CeCoGeH (P4/nmm): calculated and measured properties

Lattice constant c: calculated: r2SCAN meta-GGA 7.426 Å | measured: 7.735 Å
Lattice constant a: calculated: r2SCAN meta-GGA 3.97 Å | measured: 4.04 Å (diffraction)
Volume: calculated: DFT (PBEsol) 14.13 Å³/atom; PET-OMat-S (machine-learned potential) 14.74 Å³/atom; r2SCAN meta-GGA 14.63 Å³/atom; SOGGA11 14.64 Å³/atom; DFT-LDA 13.85 Å³/atom; MACE-MPA-0 (machine-learned potential) 14.71 Å³/atom | measured: 15.78 Å³/atom (diffraction)